First-principles data

Within PET-OMAD-S (machine-learned potential), the ZnAgY₄ (110) surface in P4/mmm (d_slab = 7.5 Å) is found to have a surface energy σ of 0.93 J/m2. A (110) thin film of RuMnNbTi (thickness ≈ 9 Å, Re substituted for the outermost Mn) was studied in GGA-PBEsol, where its density of states N(E) averaged over approximately EF ± 0.2 eV equals 0.812 states/eV per atom. Within GGA-PBEsol, LiPoSeS in F222 is found to have a density of states N(E) averaged over approximately EF ± 0.4 eV of 0.227 states/eV per atom. ordered CdSe₀.₂Te₀.₈ in I4̄m2 was studied in DD-RSH-CAM, where its calculated maximum gap around the Fermi energy equals 1.496 eV and its calculated HOMO-LUMO gap equals 1.496 eV. Measurements on CdSe0.2Te0.8 (alloy, F-43m) find a band gap of 1.43 eV (photoluminescence). AlB₄P₃As₂ in R3m was studied in RS-DDH, where its calculated maximum gap around the Fermi energy equals 0.935 eV and its calculated HOMO-LUMO gap equals 0.935 eV. the Zn₂Hg₂CdSe₅ (112̄0) surface in R3m (d_slab = 6.3 Å) was studied in HSE, where its electron affinity equals 4.03 eV. the ZrMnSrN₃ (001) surface in P2₁/m (d_slab = 14.6 Å) was studied in HSE, where its density of states N(E) averaged over approximately EF ± 0.2 eV equals 0.076 states/eV per atom, its spin polarization near EF equals 26.80 % and its maximum atom-resolved spin moment equals 2.304 Bohr magnetons. Within r²SCAN, Cd₂AgCu₃I₈ in C2 is found to have a CBM effective mass of 0.26 m_e. The point defect Al_Ge in SnZr₅Ge₂ in Fmmm (1 out of 8) was studied in GGA-PBEsol, where its density of states N(E) averaged over approximately EF ± 0.4 eV equals 0.952 states/eV per atom. The point defect Sb_Sn in SnAgSc in P6₃mc (1 out of 12) was studied in WC, where its density of states N(E) averaged over approximately EF ± 0.4 eV equals 0.345 states/eV per atom. Within GGA-PBEsol, Si substituting for Ga (site 2 of 3) in Ca2PtPd3Ga4 in C222 (1 in 12) is found to have an a-axis lattice constant of 5.772 angstrom, a cell length b of 5.766 angstrom, a cell length c of 10.91 angstrom, an average bond length at the dopant site (4 nearest neighbors) of 2.445 angstrom and a relative change in mean atomic volume of -0.465 %. Within HSE12s, the point defect Zn_Pt[0] in ZnCu₅Pt₂ in Pbam (32-atom simulation cell) is found to have a density of states N(E) averaged over approximately EF ± 0.4 eV of 0.179 states/eV per atom. Within HSE12s, the Bi₃SbSe₆ (010) surface in P2₁/m (d_slab = 4.1 Å) is found to have a calculated bandgap energy of 2.12 eV. Within r²SCAN, the point defect Ge_O in cassiterite (tin(IV) oxide) (with 25% germanium) is found to have an a-axis lattice constant of 5.962 angstrom, a cell length c of 3.077 angstrom, an average bond length at the dopant site (3 nearest neighbors) of 2.565 angstrom and a relative change in mean atomic volume of 42.42 %. Se substituting for Br in WCl3Br in C2/m (1 in 6) was studied in LDA (remark: doubtful: it includes the strain energy of another functional's geometry), where its energy of substitution equals 1.31 eV. Within HSE, the point defect Vac_Y[0] (6-fold site) in VY₃O₇ in C222₁ (44-atom cell, μi = μi(pure element)) is found to have a defect formation enthalpy ΔHf of 14.22 eV.